## ordered TiSi0.5Ge0.5 (space group #47), under biaxial strain of +0.5% in the (001) plane
GGA-PBE results
cell volume per atom: 15.5 Å³ per atom

## ordered HfSn0.5Si0.5O4 (space group #35), under biaxial strain of +1.5% in the (010) plane
GGA-PBE results
lattice parameter a: 6.715 Å
cell length b: 6.617 Å
lattice constant c: 6.312 Å
crystal density: 7.481 g cm⁻³
average nearest-neighbor distance ⟨dNN⟩: 1.941 Å
shortest O–neighbor distance in the first coordination shell: 1.847 Å

## Sb2S3 (space group #166), under biaxial strain of -0.75% in the (0001) plane
r2SCAN+D4 results
cell volume per atom: 24.2 Å³ per atom
measured: unstrained Sb2S3 (Pnma): volume 24.25 Å³/atom (173 K, diffraction)

## ordered WS1.2Se0.8 (space group #8), under biaxial strain of -2.4% in the (001) plane
GFN1-xTB (tight binding) results
calculated bandgap: 1.44 eV

## B20 MnSi (space group P213)
GGA-PBEsol results
formation energy: -0.57 eV per atom
measured: formation enthalpy -58.62 kJ/mol

## bcc W
r²SCAN results
N(E) within ~0.2 eV of EF: 0.392 states/eV per atom
Fermi-surface average of vF: 8.542 10⁵ m/s

## SiGe (space group P63/mmc)
DFT-LDA results
formation energy: 0.29 eV per atom

## Zr2CN (space group #123), +3% equibiaxial strain in (100), other strain components zero
GGA-PBE results
remark: without LO-TO splitting
top zone-centre optical mode: 464 cm^-1

## zinc-blende GaAs, under biaxial strain of -1% in the (110) plane
MACE-MPA-0 (machine-learned potential) results
E_strain: 1.985 meV/atom
mean biaxial stress (tension positive): -1.362 GPa

## CdHgSeTe (space group R3m), at 1 GPa
GGA-PBE results
minimum optical phonon frequency ω_min at the Γ point (imaginary modes negative): 23.60 cm^-1

## ordered Ga0.5Al0.5As (space group #156), under biaxial strain of +3.6% in the (0001) plane
GGA-PBE results
cell volume per atom: 25.0 Å³ per atom

## AgNbO3 (space group #227)
GGA-PBE results
formation energy: -1.80 eV per atom